DFT results

We ran GGA-PBE on MgSO4 (Cmcm) and found that its V/N is 11.5 Å^3/atom. Experimentally, MgSO4 (Cmcm) has a volume of 10.96 Å³/atom (4 K, diffraction).
We ran MS2 on NbVSe4 (Cmmm, orthorhombic) and found that its calculated bandgap energy is 0.00 eV.
When GaIn3Ag3Sb (Pm, monoclinic) is calculated with revPBE (remark: doubtful: it includes the strain energy of another functional's geometry), the E_f is 0.05 eV/atom.
We ran GGA-PBEsol on Sn2InKO6 (P4/mmm, tetragonal) (at p = 5 GPa) and found that its V/N is 12.7 Å^3/atom.
We ran GGA-PBEsol on CdSiH3F3 (Pmmm, orthorhombic) and found that its E_f is -1.17 eV/atom.
We ran MACE-MPA-0 (machine-learned potential) on Zr2ScNaO6 (Fm-3m, cubic) and found that its lowest q = 0 optical phonon frequency ν_opt (minus sign if imaginary) is -319.0 cm⁻¹.
We ran r2SCAN meta-GGA on AlSb (Pmmn, orthorhombic) ((100) in-plane biaxial strain of +0.8%) (remark: doubtful; without LO-TO splitting) and found that its highest Γ-point phonon frequency is 192 cm⁻¹. In the lab, unstrained AlSb (F-43m) shows a highest zone-centre phonon of 319 cm⁻¹ (infrared reststrahlen reflectivity).
We ran r2SCAN meta-GGA on SnCu2Ag (P-6m2, hexagonal) ((0001) in-plane biaxial strain of +1.6%) and found that its V/N is 18.1 Å^3/atom.
When GaInNAs (P3m1, trigonal) (+3.6% uniaxial deformation along [1-100]) is calculated with GGA-PBEsol, the V/N is 18.8 Å^3/atom.
We ran PET-MAD-S 1.6 (machine-learned potential) on AlInN2 (Pna21, orthorhombic) and found that its V/N is 12.7 Å^3/atom.
We ran GGA-PBEsol on MoW2Si6 (C2/m, monoclinic) ((001) in-plane biaxial strain of -1%) and found that its a-axis length is 11.85 Å, its cell parameter along the b axis is 4.484 Å, its cell length c is 4.537 Å, its calculated density is 8.860 g cm⁻³, its nearest-neighbor distance averaged over all atoms is 2.582 Å and its minimum first-shell coordination distance d_min of W is 2.584 Å.
When PtRh3 (Imm2, orthorhombic) is calculated with GGA-PBE, the near-Fermi-level density of states (DOS, window half-width ≈ 0.2 eV) is 1.811 states/eV per atom and the average Fermi velocity is 3.159 10⁵ m/s.
When ZnGeAs2 (P-4m2, tetragonal) is calculated with DFT-LDA, the V/N is 21.7 Å^3/atom. When ZnGeAs2 (I-42d) is measured, the volume is 22.40 Å³/atom (diffraction).
When a nanosheet of Mo2SeS3 is calculated with HSE03 (remark: doubtful), the VBM depth below vacuum is 5.84 eV.
When Sn2Ru (I4/mcm, tetragonal) (at p = 20 GPa) is calculated with GGA-PBEsol, the near-Fermi-level density of states (DOS, window half-width ≈ 0.2 eV) is 0.560 states/eV per atom.
We ran GGA-PBE on Y4MgZnS8 (F-43m) (at 0.5 GPa) and found that its a-axis length is 11.07 Å, its calculated density is 3.435 g cm⁻³, its nearest-neighbor distance averaged over all atoms is 2.531 Å and its S-site bond distance averaged over the first neighbor shell is 2.614 Å.